Task: estimate the PET-MAD-S 1.6 (machine-learned potential) result for TaNbC2 (#174) (-1.2% (0001) biaxial strain).
Answer: volume 12.0 Å³/atom

In experiments on unstrained AlSb (zincblende, F-43m), the band gap is 1.62 eV.
Q: What does GW (G0W0 from PBE) give for AlSb (ε_biax = -4.5% in the (001) plane, all other strains zero)?
A: The calculated band gap is 1.33 eV.

Q: What does PET-OMAD-S (machine-learned potential) give for W2MoGeSi5 (Cm)?
A: The volume is 13.6 Å³/atom.

Task: estimate the PBEsol result for CrCl2 (#34) (-1.6% (001) biaxial strain) (remark: doubtful).
Answer: mean electron mass 1.63 m_e

As measured, unstrained SnO (P4/nmm) has a volume of 17.48 Å³/atom (diffraction).
Q: What does PBE+D3(BJ) give for SnO (#31) (+0.5% strain applied along the [001] axis)?
A: The volume is 18.6 Å³/atom.

Task: estimate the PBEsol result for Mg2HgSTe2 (#156).
Answer: lowest optical phonon at the zone centre (negative if imaginary) 22.27 cm⁻¹

Experiment gives unstrained CoSi2 (Fm-3m) a volume of 12.87 Å³/atom (diffraction).
Q: What does GFN1-xTB (tight binding) give for fluorite-type CoSi2 (+1% strain applied along the [111] axis)?
A: The volume is 13.7 Å³/atom.

Q: What does r2SCAN+D3(BJ) give for Pt4S3Se5 (P3m1) (+2.4% biaxial strain in the (0001) plane)?
A: The strain normal to the (0001) plane is -5.325 %.

Task: estimate the PET-MAD-S 1.6 (machine-learned potential) result for CdBi2 (#98).
Answer: bulk modulus 27 GPa

Q: What does PBEsol give for GeSi5C5Sn (#146) (+2% (0001) biaxial strain) (remark: doubtful)?
A: The hole mass (harmonic mean over directions) is 2.298 m_e.

In the lab, Au2Al (phase not stated) shows a formation enthalpy of -25 kcal/mol, or -0.361 eV/atom (298 K).
Q: What does PET-OMat-S (machine-learned potential) give for Au2Al (#194)?
A: The energy of formation is -0.28 eV/atom.

Q: What does HSE06@PBE give for Hf3SiO8 (P2/m) (at 4 GPa)?
A: The calculated smallest direct gap is 4.931 eV.